At the DFT (LDA) level, Cu3Au-type MnNi3 shows a magnetization M of 1.00 Bohr magnetons per atom. In experiments on it, the saturation moment per atom is 1.02 μB (atomically ordered). At the AM05 level, Zr2FeZn (P4/mmm, No. 123) shows a volume of 16.7 Å³/atom. According to v2-sregTM, Ti4In (Immm, No. 71) has a computed VBM–CBM gap of 0.00 eV. At the N12 level, Mo4IrRhCo2 (P4/nmm, No. 129) ((2,2) superlattice) shows a density of states N(E) averaged over approximately E_F ± 0.4 eV of 0.746 states/eV per atom. According to DFT (r2SCAN), HoOH (F-43m, No. 216) has a magnetization M of 1.33 Bohr magnetons per atom. At the DFT (LDA) level, Rb2Al2AsP (P2/m, No. 10) ((1,1) superlattice) (remark: doubtful: it includes the strain energy of another functional's geometry) shows a formation energy per atom of -0.49 eV atom⁻¹. According to PET-MAD-S 1.6 (machine-learned potential), BaSr3In4P4 (I4mm, No. 107) has a formation energy per atom of -0.85 eV atom⁻¹. At the DFT-PBEsol level, Zr2Mn2Co2SnPb (P-4m2) (1 + 1 superlattice) (remark: not the ground state) shows a density of states N(E) averaged over approximately E_F ± 0.4 eV of 1.224 states/eV per atom, a spin polarization P close to the Fermi level of -45.23 % and a highest spin moment of any atom of 2.567 μ_B. According to PET-OMat-S (machine-learned potential), TiCoGe (Pnma) has a bulk modulus B_0 of 156 GPa. According to hybrid DFT (HSE06), LaCl2I (P21/m, No. 11) has a volumetric mass density of 4.582 g/cm3, a nearest-neighbor distance averaged over all atoms of 3.041 angstrom, a unit-cell parameter a of 7.453 angstrom, a unit-cell edge length b of 4.476 angstrom, a lattice constant c of 8.045 angstrom and a conventional-cell β of 114.6 degrees. According to DFT (r2SCAN), SrNiRuSiGe (Imm2, No. 44) ((1,1) superlattice) has a density of states N(E) averaged over approximately E_F ± 0.4 eV of 0.390 states/eV per atom. According to hybrid DFT (HSE06), 3C-germanium carbide has a computed VBM–CBM gap of 2.38 eV. According to hybrid DFT (HSE06), zinc-blende cobalt mononitride has a density of states N(E) averaged over approximately E_F ± 0.4 eV of 0.610 states/eV per atom. According to hybrid DFT (HSE06), TiCrMn (I4mm) has an elastic stiffness coefficient c33 of 396.7 GPa, an elastic stiffness coefficient c44 of 118.8 GPa, a Γ-point frequency of the computational cell's topmost phonon branch of 400.9 cm-1, a Voigt-Reuss-Hill Poisson ratio ν_VRH of 0.267, a longitudinal sound speed in the polycrystalline material of 7.510 km/s and a polycrystalline transverse sound velocity of 4.235 km/s. At the PBEsol+SOC level, TaTiSi (P4/mbm) (1 + 1 superlattice) shows a density of states N(E) averaged over approximately E_F ± 0.4 eV of 0.617 states/eV per atom. According to WC, Fe3Co3Pt2 (P21/m) (2 + 2 superlattice) has a magnetization M of 1.66 Bohr magnetons per atom. According to DFT (r2SCAN), La4Se3S3 (P-1, No. 2) ((2,2) superlattice) has a formation energy per atom of -2.37 eV atom⁻¹. At the hybrid DFT (HSE06) level, galena (PbS) (Fm-3m) shows a computed VBM–CBM gap of 0.88 eV. In experiments on it, the band gap is 0.41 eV (powder, diffuse reflectance). According to DFT (LDA), CsAuTe (Cmcm, No. 63) (remark: doubtful) has an electron effective mass of 0.45 m_e. According to DFT-PBEsol, Sc6HfZr (Pm, No. 6) ((1,1) superlattice) (remark: doubtful: the average over energy may be far from the value at the Fermi level itself, and can even change the other way) has a density of states N(E) averaged over approximately E_F ± 0.4 eV of 1.486 states/eV per atom. At the PBEsol+SOC level, KDyO2 (R-3m) shows a magnetization M of 1.23 Bohr magnetons per atom. At the r²SCAN+rVV10 level, YRh (P63/mmc, No. 194) shows a volume of 21.8 Å³/atom. Experimentally, YRh (Pm-3m) has a volume of 19.77 Å³/atom (diffraction). According to MACE-MPA-0 (machine-learned potential), WV2Re2Al (Imm2, No. 44) ((1,1) superlattice) has a volume of 14.9 Å³/atom. At the DFT (r2SCAN) level, Lu2BiO2 (I4/mmm) shows a density of states N(E) averaged over approximately E_F ± 0.4 eV of 0.110 states/eV per atom. At the OFR2 level, HfZrSSe3 (Pm, No. 6) shows a computed VBM–CBM gap of 0.64 eV. According to DFT (r2SCAN), β-W-type Nb3In (remark: doubtful: the average over energy may be far from the value at the Fermi level itself, and can even change the other way) has a density of states N(E) averaged over approximately E_F ± 0.4 eV of 1.249 states/eV per atom. According to DFT-PBEsol, CaSb2O4 (C2/m, No. 12) has a volume of 16.0 Å³/atom. At the SevenNet-l3i5 (machine-learned potential) level, HfMn4Zn (F-43m, No. 216) shows a formation energy per atom of -0.11 eV atom⁻¹. According to r²SCAN+D3(BJ), TiPt2S6 (R-3, No. 148) has a formation energy per atom of -0.79 eV atom⁻¹. At the DFT-PBEsol level, CrMoB3 (Amm2, No. 38) ((1,1) superlattice) shows a volume of 8.5 Å³/atom. According to PBE0, CsAuHgTeSe (Aem2, No. 39) ((1,1) superlattice) has a computed VBM–CBM gap of 2.55 eV. According to EV93, a free-standing 2D crystal of SnHgSe2 (bilayer, parallel stacking, Se above a hollow site) (remark: doubtful) has an ionization potential (IP) of 3.65 eV.